Calculated properties

PET-MAD-S 1.6 (machine-learned potential) predicts that InGaAlP3 (P3m1) has a volume of 22 Å³/atom.
Tersoff (force field) gives alpha-quartz silica (P3121) a volume of 14 Å³/atom. In experiments on it, the volume is 12.56 Å³/atom (diffraction).
r²SCAN+D3(BJ)-ATM gives KLaSn2O6 (P4/mmm) a volume of 13 Å³/atom.
PET-OMat-S (machine-learned potential) predicts that CoPtGeSi (P21) has a volume of 14 Å³/atom.
DFT (LDA) gives ordered AlP0.5As0.5 (Pmn21) a volume of 21 Å³/atom.
DFT-PBE predicts that Hf2NbWO8 (P1) has a volume of 11 Å³/atom.
PET-OMat-S+D3(BJ) (machine-learned potential) predicts that Sb2Te3 (antimony telluride) (R-3m) has a volume of 32 Å³/atom. Measurements on it find a volume of 31.97 Å³/atom (302 K, diffraction).
PET-MAD-S 1.6 (machine-learned potential) predicts that rock salt zinc telluride (Fm-3m) has a volume of 24 Å³/atom. Measurements on ZnTe (F-43m) find a volume of 28.08 Å³/atom (diffraction).
DFT-PBEsol predicts that CoNi3 (I4/mmm) has a volume of 10 Å³/atom.
DFT (r2SCAN) gives ordered Ba0.75Sr0.25 (Fm-3m) a volume of 62 Å³/atom.
DFT (r2SCAN) gives B2 ScRu (Pm-3m) a volume of 16 Å³/atom. Experimentally, it has a volume of 16.43 Å³/atom (diffraction).
MACE-MPA-0 (machine-learned potential) predicts that GeSc2Te4 (I-4m2) has a volume of 30 Å³/atom.
MACE-MPA-0 (machine-learned potential) gives B2 PdIn a volume of 18 Å³/atom.
MACE-MPA-0 (machine-learned potential) gives FeCoNi2 (Pmmm) a volume of 11 Å³/atom.
DFT-PBE gives ZnCdCu2F8 (I422) a volume of 12 Å³/atom.
MEAM (force field) gives CoCu (P-6m2) a volume of 12 Å³/atom.